{"compound": "Ti2Ag", "space_group": "I4/mmm", "method": "SCAN", "E_form [eV atom⁻¹]": -0.09, "lab value": "formation enthalpy = -6.901 kJ/mol (powder, direct synthesis calorimetry)"}
{"compound": "hexagonal Al3 Ti4", "space_group": "P6/mmm", "method": "MACE-MPA-0 (machine-learned potential)", "E_form [eV atom⁻¹]": -0.27}
{"compound": "orthorhombic Hf1 Li1 N1 O1", "space_group": "Pmmn", "method": "PBEsol", "E_form [eV atom⁻¹]": -2.31}
{"compound": "trigonal Ag2 P2 Zr1", "space_group": "P-3m1", "method": "HSE06", "E_form [eV atom⁻¹]": -0.51}
{"compound": "TlLiZn3O4", "space_group": "Cm", "method": "r2SCAN+D4", "remark": "doubtful: it includes the strain energy of another functional's geometry", "E_form [eV atom⁻¹]": -1.50}
{"compound": "tetragonal Cd1 S4 W1", "space_group": "I41/a", "method": "MACE-MPA-0 (machine-learned potential)", "E_form [eV atom⁻¹]": -0.43}
{"compound": "monoclinic Al1 Bi1 Ga1 P1", "space_group": "Cc", "method": "PBEsol+D3(BJ)", "E_form [eV atom⁻¹]": -0.11}
{"compound": "BaSrMg4", "space_group": "Imm2", "method": "PET-OMat-S (machine-learned potential)", "E_form [eV atom⁻¹]": -0.03}
{"compound": "cubic H6 Ir1 Na1 Pb1", "space_group": "F-43m", "method": "r2SCAN", "E_form [eV atom⁻¹]": -0.22}
{"compound": "tetragonal Al2 Ti1 V1", "space_group": "P4/mmm", "method": "PBEsol", "E_form [eV atom⁻¹]": -0.30}
{"compound": "monoclinic Au1 Ca1 Ga1 In1", "space_group": "C2/m", "method": "MS-B86bl", "remark": "doubtful: it includes the strain energy of another functional's geometry", "E_form [eV atom⁻¹]": -0.61}
{"compound": "monoclinic H1 I1 K2 S1", "space_group": "P21/m", "method": "r2SCAN", "E_form [eV atom⁻¹]": -1.28}
{"compound": "monoclinic Ag2 S5 Sb2 Se1", "space_group": "Cm", "method": "r2SCAN", "E_form [eV atom⁻¹]": -0.07}
{"compound": "trigonal F6 Ga1 Pb1 Tl1", "space_group": "P3", "method": "LDA", "remark": "doubtful: it relaxed to a cell whose proportions differ from the given one's by over 8%", "E_form [eV atom⁻¹]": -2.50}
{"compound": "cubic Mg1 Te4 Zn3", "space_group": "P-43m", "method": "r2SCAN", "E_form [eV atom⁻¹]": -0.67}
{"compound": "orthorhombic Nb3 Ni2 Ta1", "space_group": "Amm2", "method": "r2SCAN", "E_form [eV atom⁻¹]": -0.10}
{"compound": "cubic Ca1 Cu4 In1", "space_group": "F-43m", "method": "r2SCAN", "E_form [eV atom⁻¹]": -0.18}
{"compound": "Ta10CoIr", "space_group": "C2/m", "method": "SCAN+rVV10", "remark": "doubtful: it includes the strain energy of another functional's geometry", "E_form [eV atom⁻¹]": -0.18}
{"compound": "monoclinic Cd2 P3 Sb1 Si2", "space_group": "C2", "method": "AM05", "remark": "doubtful: it includes the strain energy of another functional's geometry", "E_form [eV atom⁻¹]": -0.11}
{"compound": "trigonal Hf2 N4 Ti3", "space_group": "P-3m1", "method": "HSE06", "remark": "doubtful: it includes the strain energy of another functional's geometry", "E_form [eV atom⁻¹]": -1.64}
{"compound": "LiSr2NS", "space_group": "P4/mmm", "method": "HSE06", "remark": "doubtful: it includes the strain energy of another functional's geometry", "E_form [eV atom⁻¹]": -1.16}
{"compound": "tetragonal O4 Si1 Sn1", "space_group": "I-4", "method": "MACE-MPA-0 (machine-learned potential)", "E_form [eV atom⁻¹]": -2.22}
{"compound": "monoclinic Pt5 Sn1", "space_group": "C2/m", "method": "r2SCAN", "E_form [eV atom⁻¹]": -0.22}
{"compound": "cubic Ir1 Sb1 Te1", "space_group": "P213", "method": "SevenNet-0 (machine-learned potential)", "E_form [eV atom⁻¹]": -0.43}
{"compound": "rhombohedral Ag1 Ni1 Sr1 Zn1", "space_group": "R3m", "method": "PBEsol", "E_form [eV atom⁻¹]": -0.14}
{"compound": "orthorhombic Al2 Ga3 N3 O3", "space_group": "Pmm2", "method": "r2SCAN+D3(BJ)", "E_form [eV atom⁻¹]": -1.65}
{"compound": "tetragonal Cr1 Sb8 W3", "space_group": "P422", "method": "r2SCAN", "remark": "not the ground state", "E_form [eV atom⁻¹]": 0.30}
{"compound": "orthorhombic Al1 Mo1 Ni1", "space_group": "Imma", "method": "r2SCAN+rVV10", "E_form [eV atom⁻¹]": -0.36}
{"compound": "NiInSn", "space_group": "Ima2", "method": "LDA", "remark": "doubtful: it includes the strain energy of another functional's geometry", "E_form [eV atom⁻¹]": -0.20}
{"compound": "orthorhombic Ba4 Ga5 In1 Si2", "space_group": "Imm2", "method": "GAM", "E_form [eV atom⁻¹]": -0.14}
{"compound": "tetragonal Cd1 La1 Zn1 Zr1", "space_group": "I4/mmm", "method": "PBEsol", "E_form [eV atom⁻¹]": -0.17}
{"compound": "cubic B1 In3 N4", "space_group": "P-43m", "method": "rev-vdW-DF2", "E_form [eV atom⁻¹]": -0.05}